Simulation summary

revPBE predicts that beta-MnS (F-43m) has a maximum phonon frequency at Γ with the non-analytical term correction of 313 cm-1 and a longitudinal optical phonon frequency at the Γ point of 313 cm-1.

LAK predicts that L21 Pd2ZrAl has a unit-cell parameter a of 6.517 Å. When it is measured, a = 6.406 Å (polycrystal, powder XRD).

SCAN predicts that Cs2CdGe3S8 (P212121, No. 19) has a volume per atom of 29.4 Å³/atom. Experimentally, it has a volume of 28.32 Å³/atom (293 K, diffraction).

r2SCAN with independent particles and HSE06's gap gives cubic barium zirconate (r²SCAN-relaxed geometry) a high-frequency dielectric constant ε∞ of 4.14. When it is measured, the electronic permittivity is 4.

HSE06+D3 predicts that delafossite CuGaO2 (R-3m) has a maximum phonon frequency at Γ with the non-analytical term correction of 787 cm-1.

optB88-vdW gives 1T-vanadium diselenide (P-3m1, No. 164) a volume per atom of 20.4 Å³/atom.

PET-MAD, harmonic, on a structure that the potential relaxed and DFT didn't predicts that rock-salt magnesium sulfide (remark: without LO-TO splitting) has a top zone-centre optical mode of 241 cm-1. In experiments on it, the highest zone-centre phonon is 240 cm⁻¹ (infrared spectroscopy).

RPBE gives CdCl2-type cobalt chloride (remark: it relaxed far from the starting structure) a unit-cell parameter a of 3.631 Å and a lattice parameter c of 21.521 Å. In the lab, it shows a = 3.54 Å (CdCl2 type).

r2SCAN0 gives C15 LuIr2 a volume per atom of 17.1 Å³/atom. In the lab, it shows a volume of 17.25 Å³/atom (diffraction).

r2SCANh predicts that PtCu3 (Pm-3m, No. 221) has an E_f of -0.18 eV atom⁻¹. As measured, PtCu3 (Pm-3m) has a formation enthalpy of -43.2 kJ/mol.

AM05 predicts that tetragonal dimanganese antimonide has an E_f of 0.05 eV atom⁻¹. Experimentally, it has a formation enthalpy of -7.8 kcal/mol (298 K).

rev-vdW-DF2 gives alpha-manganese sulfate a spin moment per Mn atom of 4.11 Bohr magnetons. In experiments on it, the ordered moment is 4.8 μB (orthorhombic, for Mn, 4.2 K).

HSE06 gives lithium zinc nitride (F-43m, No. 216) (r²SCAN-relaxed geometry) a calculated energy gap of 1.90 eV. Experiment gives LiZnN (F-43m) a band gap of 1.91 eV (at an unstated temperature).

vdW-DF-cx gives jamesonite (Pb4FeSb6S14) (remark: it relaxed far from the starting structure) a unit-cell parameter a of 3.858 Å, a b-axis length of 18.984 Å, a lattice parameter c of 15.524 Å and an angle between the a and c axes of 90.24 degrees.

r2SCAN gives KCu3S2 (C2/m) an atomization energy per atom of 3.64 eV atom⁻¹.

revPBE+D3 gives Ag8SnSe6 (Pmn21, No. 31) (remark: it relaxed far from the starting structure) a unit-cell parameter a of 7.815 Å, a b-axis length of 7.655 Å and a lattice parameter c of 10.893 Å. As measured, it has a = 7.917, b = 7.822, c = 11.045 Å (on the paper's own axes).

BEEF-vdW gives Hf2Au (I4/mmm, No. 139) a volume per atom of 20.8 Å³/atom. Experiment gives Hf2Au (I4/mmm) a volume of 20.19 Å³/atom (diffraction).

rVV10 gives chalcopyrite LiGaTe2 (I-42d) a unit-cell parameter a of 6.383 Å and a lattice parameter c of 12.067 Å. When it is measured, a = 6.338, c = 11.701 Å (chalcopyrite, 300 K, powder XRD).

B3LYP predicts that indium(I) iodide (Cmcm, No. 63) (remark: it relaxed far from the starting structure) has a calculated energy gap of 3.39 eV.

revPBE gives NaTl-type LiIn a bulk modulus of 30 GPa. When it is measured, the bulk modulus is 39 GPa (NaTl type).

PBE0 predicts that iron digermanide (I4/mcm, No. 140) has an E_f of 0.09 eV atom⁻¹.

BLYP predicts that PbF2 (Fm-3m) (remark: of the electrons alone, at long wavelengths) has an optical index n of 1.79 and a double refraction of 0.000. Experiment gives it a refractive index of 1.7415 (cubic, single crystal, at 1000 nm).

PBE predicts that zero-dimensional perovskite tetracesium lead hexabromide (remark: the highest polar mode's) has a Γ-point TO mode frequency of 97.1 cm-1.

revPBE gives cubic rubidium hexaiodotellurate a volume per atom of 53.3 Å³/atom.